Computed values

According to DFT (PBEsol), Ga3Ce3Ge2O10S3 (P-62c) has a c of 7.329 angstrom.
At the DFT (PBE) level, AlAgTe2 (I-42d) shows a c of 12.233 angstrom. When it is measured, c = 11.85 Å.
According to hybrid DFT (HSE06), In2Zn2S5 (R3m) has a c of 45.742 angstrom. In the lab, it shows c = 46.27 Å (hexagonal, polytype III_a).
According to DFT (PBE), CoSc2 (I4/mcm) has a c of 5.634 angstrom. In experiments on it, a = 6.377, c = 5.618 Å (X-ray diffraction).
According to DFT (PBE), D023 ZrAl3 (I4/mmm) has a c of 17.328 angstrom. Experimentally, it has a = 4.01, c = 17.3 Å (D0_23).
At the DFT (PBEsol) level, AlB2-type MnB2 (P6/mmm) shows a c of 2.883 angstrom. Experiment gives MnB2 (P6/mmm) a = 3.006, c = 3.038 Å (powder, 300 K, X-ray diffraction).
At the DFT (PBEsol) level, Nd10OSe14 (I41/acd) shows a c of 20.499 angstrom. Experiment gives Nd10OSe14 (I41/acd) a = 15.598, c = 20.629 Å (293 K, diffraction).
At the DFT (r2SCAN) level, alpha-MoSi2 (I4/mmm) shows a c of 7.817 angstrom. Experimentally, MoSi2 (I4/mmm) has a = 3.2, c = 7.86 Å (C11b).
At the DFT (r2SCAN) level, AlB2-type TaB2 shows a c of 3.307 angstrom. Experiment gives TaB2 (P6/mmm) a = 3.078, c = 3.265 Å (AlB2 type).
According to DFT (PBE), AlB2-type YB2 has a c of 3.861 angstrom. In the lab, YB2 (P6/mmm) shows a = 3.304, c = 3.846 Å (diffraction).
At the DFT (PBE) level, calcite-type MgCO3 shows a c of 15.226 angstrom. In experiments on it, a = 4.633, c = 15.013 Å (magnesite, single crystal, natural crystal).
According to DFT (PBEsol), wurtzite AlN (P63mc) has a c of 4.985 angstrom. In the lab, it shows a = 3.111, c = 4.979 Å (wurtzite).
According to DFT (PBEsol), In2Zn3S6 (P3m1) has a c of 18.105 angstrom. When it is measured, a = 3.87, c = 18.9 Å (X-ray diffraction).
According to DFT (PBE), scheelite-type CaMoO4 (I41/a) has a c of 11.583 angstrom. In experiments on it, a = 5.226, c = 11.43 Å (scheelite, 298 K, X-ray diffraction).
According to DFT (PBE), C14 Mn2Sc (P63/mmc) has a c of 8.168 angstrom. When Mn2Sc (P63/mmc) is measured, a = 5.033, c = 8.278 Å (MgZn2 type (C14)).
At the DFT (r2SCAN) level, AlI3 (P21/c) shows a c of 12.267 angstrom and a unit-cell angle β of 108.10 deg.
According to DFT (r2SCAN), AgAsSe2 (R-3m) has a c of 19.602 angstrom. When it is measured, a = 3.915, c = 20.376 Å (diffraction).
At the DFT (r2SCAN) level, CoZr2 (I4/mcm) shows a c of 5.599 angstrom. In experiments on it, a = 6.358, c = 5.5 Å (293 K, neutron powder diffraction).
According to DFT (PBE), pyrophanite (TiMnO3) (R-3) has a c of 14.322 angstrom. In experiments on it, a = 5.14, c = 14.36 Å (E2_2 (ilmenite type)).
According to DFT (PBE), Y2C electride (R-3m) has a c of 18.395 angstrom. Experimentally, Y2C (R-3m) has c = 17.96 Å (CdCl2 type, rhombohedral).
According to DFT (PBE), tetragonal TlSe (I4/mcm) has a c of 7.151 angstrom. In experiments on TlSe (I4/mcm), a = 8.02, c = 7 Å.
According to DFT (r2SCAN), Ca3WO6 (P21/c) has a c of 9.694 angstrom.
According to DFT (PBE), AlB2-type ZrB2 has a c of 3.542 angstrom. As measured, it has a = 3.17, c = 3.532 Å (polycrystal, X-ray diffraction).
According to DFT (r2SCAN), α-Nb2C (Pnma) has a c of 4.978 angstrom.